DFT results

Formula	Space group	System	Method	Remark	Highest Γ-point phonon frequency [cm⁻¹]	measured
Ru2ScP2	I4/mmm	-	PBEsol	without LO-TO splitting	517	-
Cu2Ag2LaMg	P-3m1	-	HSE06	without LO-TO splitting	219	-
GaZrSc2O	P4/mmm	-	MACE-MPA-0 (machine-learned potential)	without LO-TO splitting	474	-
D022 Pt3V	-	+1.5% uniaxial strain along [110]	MEAM (force field)	without LO-TO splitting	349	-
Hf2TiMoN4	P2/m	-	MACE-MPA-0 (machine-learned potential)	without LO-TO splitting	522	-
1T-PtS2	P-3m1	+1.12% shear strain between [1-100] and [0001]	LDA	doubtful: it relaxed to a cell whose proportions differ from the given one's by over 8%; without LO-TO splitting	338	PtS2 (P-3m1): highest zone-centre phonon = 343 cm⁻¹ (film, Raman)
CaSrBr2	R-3m	-	vdW-DF2	without LO-TO splitting	151	-
Zr2Ta	Cmmm	-	PBEsol	without LO-TO splitting	183	-
WZn2MgO6	R3	-	r2SCAN	without LO-TO splitting	828	-
Zn2CdCaTe4	R3m	-	r2SCAN	without LO-TO splitting	232	-
CuO	P42/mmc	+4.5% biaxial strain in the (100) plane	HSE06	without LO-TO splitting	538	unstrained CuO (monoclinic tenorite, C2/c): highest zone-centre phonon = 633.5 cm⁻¹ (powder, in situ Raman)
SrGe2Te3	P-3m1	on the lattice of SrSn2Te3	PBEsol	without LO-TO splitting	135	-